Computed values

TiSeHBr (R3m) was studied in rev-vdW-DF2 (remark: without LO-TO splitting), where its highest zone-center phonon equals 1099 cm⁻¹.
As measured, PdSe2 (Pbca) at ambient pressure has a volume of 21.20 Å³/atom (diffraction). Within r²SCAN+SOC, cubic palladium diselenide (at a pressure of 5 GPa) is found to have a volume of 19 Å³ per atom.
Within HSE, PdNiSi (P4/nmm, No. 129) is found to have a formation energy of -0.8 eV per atom.
Within HSE06+D3(BJ), C$_{46}$H$_{26}$Br$_{6}$N$_{8}$O$_{12}$ (P$\bar{1}$, No. 2) (at a pressure of 1.5 GPa) is found to have a theoretical smallest direct gap of 2.275 eV.